DFT results

Within r2SCAN+SOC, the (010) surface of AuBi [Fddd] (9.1 Å film) is found to have a work function Φ of 4.44 eV.

Neutral silver on the lanthanum site (Ag(La)) (14-fold site) in La5Ag2In [I4/mcm] (32-atom cell) was studied in DFT-PBEsol, where its density of states N(E) averaged over approximately E_F ± 0.4 eV equals 1.242 states/eV per atom.

Within SCAN+rVV10, Cs2MoF6 [P-3m1] is found to have a max. atomic spin moment m_s of 1.685 μ_B.

Within PET-OMat-S (machine-learned potential), GdPdSn [P-62m] is found to have a cell volume per atom of 22.6 Å³/atom. Experiment gives GdPdSn (Pnma) a volume of 22.08 Å³/atom (diffraction).

the V3Al(110) surface [Fm-3m] (4.2 Å film) was studied in DFT-r2SCAN, where its density of states N(E) averaged over approximately E_F ± 0.2 eV equals 0.963 states/eV per atom.

Within MACE-MPA-0 (machine-learned potential), GeCr2VSeS5 [P1] is found to have a G_H of 34.65 GPa, an aggregate Young's modulus Y (VRH) of 88.76 GPa, a highest Gamma-point phonon wavenumber of the calculated cell of 283.9 cm-1, an enthalpy of mixing ΔH_mix from the R3 end members GeCr2VSe6 and GeCr2VS6 of 10.20 meV per atom, a VRH Poisson's ratio of 0.281 and a polycrystalline P-wave velocity of 5.191 km s⁻¹.

Within HSE03, the (100) surface of Cs2IrFCl5 [I4mm] (14.2 Å film) is found to have a magnetic moment per atom of 0.11 μB/atom.

N substituting for B (site 2 of 3) in HfFeB4 [Cmmm] (1 in 16) was studied in SG4, where its density of states N(E) averaged over approximately E_F ± 0.4 eV equals 0.371 states/eV per atom.

the Rh2Cu5(001) surface [C2/c] (10.0 Å film) was studied in DFT-r2SCAN, where its density of states N(E) averaged over approximately E_F ± 0.2 eV equals 0.941 states/eV per atom.

A (010) film of SrCaGa2 (about 8 Å thick (on the ordered crystal's own axes), with Mg for the outermost Ca) was studied in DFT-r2SCAN, where its work function Φ equals 3.02 eV.

A gadolinium-on-titanium substitution (Gd(Ti)) in Ti2C [I41/amd] (1 in 16) was studied in DFT-HSE06 (remark: doubtful: it includes the strain energy of another functional's geometry), where its energy of substitution equals 2.24 eV.

the SrTiO3(11-20) surface [R-3] (5.4 Å film) was studied in DFT-HSE06, where its ionisation energy equals 6.67 eV. As measured, SrTiO3 (cubic perovskite, Pm-3m) has an ionisation energy of 7.5 eV ((001) face, photoelectron spectroscopy).

Within DFT-HSE06, the ordered ZnS0.75Te0.25(11-20) surface [R3m] (9.8 Å film) is found to have an E_vac − E_CBM of 3.30 eV.

A tin-on-lead substitution (Sn(Pb)) in β-PbO2 (1 in 8) was studied in DFT-r2SCAN, where its cell parameter a equals 4.963 Å, its unit cell dimension c equals 3.387 Å, its average distance from the dopant site to its 6 nearest neighbors equals 2.088 Å and its relative change in mean atomic volume equals -1.960 %.

Ge8SnSe7 [P1] (close pair) was studied in DFT-HSE06 (remark: doubtful: it includes the strain energy of another functional's geometry), where its pair interaction energy E_int (negative values indicate attraction) equals -0.442 eV.

A tin-on-gallium substitution (Sn(Ga)) in Ca2GaAl2 [C2/m] (1 in 6) was studied in DFT-PBEsol, where its energy of substitution equals -0.07 eV.

Y5InTe4 [I4/m] was studied in PET-OMAD-S (machine-learned potential), where its lowest optical phonon frequency at Γ (imaginary shown as negative) equals 51.43 cm-1.

A neutral aluminum-site vacancy (V(Al)) in Pt3AgCu2Al2 [Pmmm] (32-atom cell) was studied in DFT-PBEsol, where its density of states N(E) averaged over approximately E_F ± 0.4 eV equals 0.243 states/eV per atom.

Within DFT-HSE06, the ordered In0.6Ga0.4P0.2Sb0.8(11-20) surface [R3m] (8.8 Å film) is found to have an ionisation energy of 5.04 eV.

A calcium-on-scandium substitution (Ca(Sc)) (site 2 of 2) in ordered Sc0.5In0.5N [P3m1] (1 in 8) was studied in r2SCAN+D3(BJ)-ATM, where its total spin magnetic moment of the cell equals 1 μ_B and its max. atomic spin moment m_s equals 0.214 μ_B.

Within SCAN+rVV10, neutral aluminum on the phosphorus site (Al(P)) (site 3 of 4) in In5AlP6 [Pmm2] (24-atom cell) (remark: doubtful: the moment doesn't fit the electron count, so bands are partly filled on this k-mesh) is found to have a total spin magnetic moment of the cell of 1.178 μ_B and a max. atomic spin moment m_s of 0.094 μ_B.

Within DFT-r2SCAN, Ga substituting for As in Pd7InSb2As2 [C2/m] (1 in 8) is found to have an energy of substitution of 0.48 eV.

Within optPBE-vdW, a gadolinium-on-molybdenum substitution (Gd(Mo)) in C40 MoSi2 (1 in 9) is found to have a calculated occupied-unoccupied gap of 0.000 eV.

Neutral copper on the indium site (Cu(In)) (14-fold site) in TiCu5In2 [P4/mmm] (32-atom cell, from the pure elements) was studied in optPBE-vdW (remark: doubtful: it includes the strain energy of another functional's geometry), where its E_f equals -0.08 eV.

TlCdInBr6 [P312] was studied in HISS, where its calculated smallest direct gap equals 3.865 eV.

A rhodium-on-indium substitution (Rh(In)) in InN [F-43m] (1 in 16) was studied in DFT-r2SCAN (remark: doubtful), where its total spin magnetic moment of the cell equals 1.038 μ_B and its max. atomic spin moment m_s equals 0.608 μ_B.

A neutral phosphorus-site vacancy (V(P)) (site 1 of 5) in In7P5As2 [P1] (28-atom cell, from the pure elements) was studied in DFT-r2SCAN, where its E_f equals 2.89 eV.

SrMnNiGe2 [I-4m2] was studied in DFT-r2SCAN, where its density of states N(E) averaged over approximately E_F ± 0.2 eV equals 0.444 states/eV per atom, its spin polarisation near the Fermi level equals 30.97 %, its G_H equals 45.09 GPa, its aggregate Young's modulus Y (VRH) equals 112.0 GPa, its elastic stiffness c11 equals 148.6 GPa and its elastic stiffness c12 equals 30.15 GPa.

Within MACE-MPA-0 (machine-learned potential), LaNi2SbN [Cmcm] is found to have a cell volume per atom of 16.5 Å³/atom.

A neutral Mg vacancy (site 2 of 2) in MgBeSe2 [Cm] (48-atom cell) was studied in r2SCAN+D4, where its calculated maximum gap around the Fermi energy equals 2.658 eV and its calculated occupied-unoccupied gap equals 0.186 eV.

Within DFT-PBEsol, the (0001) surface of CaIrO3 [R-3] (19.4 Å film) is found to have a density of states N(E) averaged over approximately E_F ± 0.2 eV of 0.544 states/eV per atom, a spin polarisation near the Fermi level of -47.93 % and a max. atomic spin moment m_s of 0.517 μ_B.

KBaSb [P31m] was studied in TASK, where its calculated maximum gap around the Fermi energy equals 1.804 eV and its calculated occupied-unoccupied gap equals 1.804 eV.